TaWMo2N4 (P-3m1), at 6 GPa by HSE -> computed band gap 0.00 eV
trigonal Ga2AlAsSb2 (#156), +1.5% uniaxial strain along [0001] by GGA-PBEsol -> computed band gap 0.00 eV
YScSeS (Cm) by HISS -> computed band gap 0.00 eV
tetragonal MnCo2Pd (#99) by r2SCAN+rVV10 -> computed band gap 0.00 eV
orthorhombic InBAl3Sb5 (#44) by r2SCANh -> computed band gap 0.63 eV
orthorhombic BaHgSe2 (#38) by r²SCAN -> computed band gap 1.55 eV [experiment: BaHgSe2 (Pmc21): band gap 1.56 eV (optical diffuse reflectance spectroscopy)]
cubic perovskite calcium ferrate(IV) by r2SCAN+SOC -> computed band gap 0.00 eV
monoclinic Pb2SiGe3 (#8), at 2 GPa by HSE -> computed band gap 0.00 eV
rhombohedral CsKO (#160) by HSEsol -> computed band gap 1.85 eV
YLu3Zr2P6 (Amm2), +0.75% biaxial strain in the (010) plane by HSE -> computed band gap 0.00 eV
tetragonal Gd2BiO2 (#139), +1% biaxial strain in the (001) plane by GGA-PBEsol -> computed band gap 0.00 eV
orthorhombic LaPd4Au (#65) by HSE12s+SOC -> computed band gap 0.00 eV
A15 trimolybdenum silicide by HSE -> computed band gap 0.00 eV [experiment: band gap 0 eV (a metal, no gap)]
orthorhombic SrSn4Se5 (#71), -3% uniaxial strain along [010], other dimensions held by LAK -> computed band gap 0.38 eV
tetragonal Ca2AlBiO6 (#87) by SCAN -> computed band gap 1.97 eV
orthorhombic Cs4SnPbSb4 (#23) by mBEEF -> computed band gap 0.71 eV